- AlBP$_{2}$, sheet: PBEsol ionization potential (IP) 5.3 eV
- ZrTiC2 in R-3m, neutral Zr vacancy, 28-atom cell: PBE electronic density of states near the Fermi level (within about 0.4 eV) 0.300 states/eV per atom
- MoSe$_{2}$ (molybdenum(IV) selenide) in P6$_{3}$/mmc, point defect Fe$_{\mathrm{Mo}}$, under -3% of biaxial strain in the (0001) plane, 1 in 8: HSEsol (remark: doubtful) net μ$_{spin}$ per cell 2 μB
- ordered ZnSe$_{0.6}$Te$_{0.4}$ in Imm2, (100) face, 6.2 Å film: HSE06@PBE conduction band minimum below the vacuum level 3.4 eV
- Ga$_{2}$AlP$_{2}$As in P3m1, point defect Ge$_{\mathrm{Al}}$, 1 in 4: PBEsol substitution energy E$_{sub}$ 1.6 eV
- CsAuSe in Cmcm, neutral point defect V$_{\mathrm{Se}}$, 24-atom cell: PBEsol calculated largest energy gap near the Fermi level 1.884 eV, calculated E$_{LUMO}$ − E$_{HOMO}$ 1.884 eV
- ordered Ge$_{0.5}$Si$_{0.5}$S$_{2}$ in I-4, point defect Ga$_{\mathrm{Ge}}$, 1 in 5: PBE+D3 (remark: doubtful: the moment doesn't fit the electron count, so bands are partly filled on this k-mesh) net μ$_{spin}$ per cell 0.650 μB, maximum atom-resolved spin moment 0.080 μB
- In$_{3}$Al$_{2}$P$_{3}$As$_{2}$ in R3m, (11-20) face, 4.1 Å film: WC ionization potential (IP) 5.4 eV
- chalcopyrite BeSiN2 in I-42d, (110) surface, 7.2 Å film: rSCAN ionization potential (IP) 6.4 eV
- TaNO in C2/m, (110) face, 3.7 Å film: PBEsol surface formation energy 0.9 J/m2
- MgCdZn2S4 in R3m, (11-20) surface, 3.9 Å film: PBEsol ionization potential (IP) 6.2 eV
- AlCl3 in C2/m, two-dimensional structure, 2 layers: PBE+D3(BJ) ionization potential (IP) 7.8 eV
- AlGaO$_{3}$ in R3c: r²SCAN cell parameter a 4.873 Å, lattice constant c 13.19 Å
- YTiGe in P4/nmm, neutral Ti vacancy, 24-atom cell, from the pure elements: rev-vdW-DF2 (remark: doubtful: it includes the strain energy of another functional's geometry) formation enthalpy 2.3 eV
- In in P63/mmc, (0001) surface, 19.0 Å film: PBEsol work function Φ 3.9 eV [experiment: In (I4/mmm): work function 4.12 eV]
- InN (indium mononitride), (11-20) film, about 7 Å thick, with Ga for the outermost In: r²SCAN ionization potential (IP) 5.9 eV